Calculated properties

[r2SCAN] sodalite-type Al6Ca4O16W (I-43m): cohesive energy = 6.25 eV per atom
[HSE06] 2H-gallium monosulfide: volume = 24.0 Å³/atom; vs experimental value: volume 21.57 Å³/atom (diffraction)
[r2SCAN0] Pd2Si (P-62m): lattice constant a = 6.415 Å, lattice constant c = 3.487 Å; vs experimental value: a = 6.493 Å (Fe2P type)
[r2SCAN] rubidium tetrachlorocuprate(II) (Cmce): isotropic shear modulus = 8.61 GPa, isotropic Young's modulus = 22.3 GPa, elastic constant C11 = 42.5 GPa, elastic constant C12 = 11.2 GPa, elastic constant C13 = 11.0 GPa, elastic constant C33 = 28.9 GPa
[LDA] Cu2Y (Imma): bulk modulus = 103 GPa
[B3LYP] iron(III) oxychloride (Pmmn) (remark: it relaxed far from the starting structure): computed band gap = 3.16 eV; vs experimental value: band gap 1.9 eV
[RPBE] CaMn2O4 (Pbcm): longitudinal speed of sound = 5.20 km/s, transverse speed of sound = 3.32 km/s, Debye temperature = 455 K
[PBE] EuIr2Si2 (I4/mmm): lattice constant a = 4.115 Å, lattice constant c = 10.190 Å; vs experimental value: a = 4.066, c = 10.022 Å (10 K, synchrotron powder diffraction)
[AM05] Magnéli phase tetratitanium heptaoxide: lattice constant a = 5.565 Å, lattice constant b = 6.862 Å, lattice constant c = 7.109 Å, cell angle α = 64.06 degrees, cell angle β = 71.04 degrees, cell angle γ = 75.17 degrees; vs experimental value: a = 5.593 Å (X-ray diffraction, on the paper's own axes)
[r2SCAN+D4] caesium sodium bismuth chloride (Fm-3m): energy of formation = -1.91 eV/atom
[r2SCANh] Ga4GePb4S12 (P-421c), on the r2SCAN structure: computed least direct gap = 3.33 eV; vs experimental value: band gap 2.28 eV (optical absorption edge)
[r2SCAN] GdPd (Cmcm): volume = 23.1 Å³/atom; vs experimental value: volume 22.41 Å³/atom (diffraction)
[PET-OMat (a learned potential that was trained on PBE), at its own relaxed structure and not DFT's] C16 NiZr2: energy of formation = -0.33 eV/atom; vs experimental value: formation enthalpy -112 kJ/mol, or -0.386 eV/atom (powder, calorimetry)
[revTPSS] Ba3MgTa2O9 (P-3m1): lattice constant a = 5.780 Å, lattice constant c = 7.102 Å; vs experimental value: a = 5.774, c = 7.095 Å (perovskite, ceramic)
[r2SCAN+D3] cadmium telluromolybdate (P-421m) (remark: D3 may have made this false): volume = 13.9 Å³/atom; vs experimental value: volume 14.05 Å³/atom (diffraction)
[HSE06] chalcopyrite ZnGeP2 (I-42d): electronic permittivity = 9.63; vs experimental value: electronic permittivity 10.07 (chalcopyrite)
[vdW-DF2] DyCuGe (P63mc): longitudinal speed of sound = 4.01 km/s, transverse speed of sound = 2.27 km/s, Debye temperature = 272 K
[rev-vdW-DF2] mercury thiochromite (Fd-3m): lattice constant a = 10.269 Å; vs experimental value: a = 10.206 Å (spinel)
[PBEsol] rock salt calcium monotelluride (Fm-3m): volume = 31.2 Å³/atom; vs experimental value: volume 31.93 Å³/atom (diffraction)
[PBE] orthorhombic lanthanum indium oxide: volume = 14.4 Å³/atom; vs experimental value: volume 13.97 Å³/atom (295 K, diffraction)
[revPBE] double perovskite lanthanum magnesium titanate: volume = 12.8 Å³/atom; vs experimental value: volume 12.10 Å³/atom (diffraction)
[revPBE+D3] zinc blende gallium monoarsenide (F-43m): bulk modulus = 70 GPa; vs experimental value: bulk modulus 75.3 GPa (298 K, adiabatic)
[MS2, Reuss's bound, as under hydrostatic pressure] bütschliite C2CaK2O6: bulk modulus = 45 GPa; vs experimental value: bulk modulus 46.9 GPa (single crystal, 295 K, single-crystal and powder synchrotron XRD in a diamond anvil cell)
[rVV10] C15 Cr2Nb: bulk modulus = 227 GPa; vs experimental value: bulk modulus 229.4 GPa (experiment quoted from Chu et al. 1995)
[r2SCAN] hexagonal chromium(I) hydride (P63/mmc): volume = 7.8 Å³/atom
[PBE] potassium enneahydridorhenate (P-62m): volume = 12.4 Å³/atom; vs experimental value: volume 12.30 Å³/atom (diffraction)
[r2SCAN+rVV10] cubic dimagnesium silicide: volume = 21.1 Å³/atom; vs experimental value: volume 21.22 Å³/atom (diffraction)
[PBE] spinel CuRh2S4 (Fd-3m): volume = 17.1 Å³/atom; vs experimental value: volume 16.76 Å³/atom (diffraction)
[HSEsol] yttrium monoaluminate perovskite: bulk modulus = 220 GPa; vs experimental value: bulk modulus 192 GPa
[r2SCAN+rVV10] caesium manganese bromide (P63/mmc): isotropic shear modulus = 9.11 GPa, isotropic Young's modulus = 23.5 GPa, isotropic Poisson's ratio = 0.293, elastic constant C11 = 35.2 GPa, elastic constant C12 = 12.1 GPa, elastic constant C13 = 7.4 GPa
[LAK] lead tetraborate (Pmn21): lattice constant a = 10.927 Å, lattice constant b = 4.493 Å, lattice constant c = 4.280 Å; vs experimental value: a = 10.86, b = 4.463, c = 4.251 Å (293 K, diffraction, on the paper's own axes)
[r2SCANh] α-strontium metatantalate: computed least direct gap = 4.68 eV; vs experimental value: band gap 4.4 eV (orthorhombic)